trigonal As3GaIn3N (P3m1) by DFT-LDA → volume 22.7 Å³ per atom
cubic Kr (Pm-3n) by DFT-LDA → volume 40.1 Å³ per atom
tetragonal Al3In2P5 (I-4m2), under an applied pressure of 3 GPa by DFT (PBEsol) → volume 21.5 Å³ per atom
tetragonal Al2WZn (I-4m2), under an applied pressure of 5 GPa by HISS → volume 14.0 Å³ per atom
Zr6PtAl2 (P-62m) by vdW-DF3-opt2 → volume 20.6 Å³ per atom
tetragonal GaHfRu2 (P4/mmm) by optB88-vdW → volume 15.5 Å³ per atom
tetragonal AuBaIn3 (I4mm) by optPBE-vdW → volume 29.1 Å³ per atom
trigonal NiPtSb2 (P-3m1) by MACE-MPA-0 (machine-learned potential) → volume 19.5 Å³ per atom
trigonal AlAs2Bi2In3 (P3m1) by PET-OMat-S (machine-learned potential) → volume 33.0 Å³ per atom
orthorhombic GaNiZn (Imma) by HSE06 hybrid DFT → volume 15.0 Å³ per atom
Hf3ZrSe8 (P-3m1) by r²SCAN+rVV10 → volume 25.3 Å³ per atom
orthorhombic CaGe (Cmcm), (001)-plane biaxial strain: -3% by MACE-MPA-0 (machine-learned potential) → volume 23.8 Å³ per atom
monoclinic CdGa2Se2Te2 (C2) by SCAN+rVV10 → volume 28.8 Å³ per atom
cubic F3RbTa (Pm-3m) by r²SCAN+SOC → volume 16.1 Å³ per atom
orthorhombic Al4PtRu3 (Pmmm) by DFT (PBEsol) → volume 13.3 Å³ per atom
In2AlBN4 (Amm2) by DFT (PBEsol) → volume 11.4 Å³ per atom
tetragonal AlFeMn2 (P4/mmm) by MACE-MPA-0 (machine-learned potential) (remark: doubtful: it relaxed to a cell whose proportions differ from the given one's by over 8%) → volume 12.4 Å³ per atom
tetragonal Ga2Sc3Zn (P4/mmm) by HSEsol → volume 18.1 Å³ per atom
BeO (F-43m), at 2 GPa by r2SCAN meta-GGA → volume 6.8 Å³ per atom [lab value: BeO (P63mc) at ambient pressure: volume = 6.90 Å³/atom (diffraction)]
trigonal AsBIn2N2 (P3m1) by r2SCAN meta-GGA → volume 15.8 Å³ per atom
rhombohedral O2Pt (R-3m) by LDA+U → volume 11.2 Å³ per atom
orthorhombic Mn2Ni3RhSc2 (Fmmm) by r2SCAN meta-GGA → volume 14.2 Å³ per atom
Zn2AuCu (P4/mmm) by DFT-LDA → volume 13.4 Å³ per atom [lab value: Zn2AuCu (Fm-3m): volume = 14.26 Å³/atom (diffraction)]
alpha-CW by r²SCAN+SOC → volume 10.4 Å³ per atom [lab value: volume = 10.38 Å³/atom (diffraction)]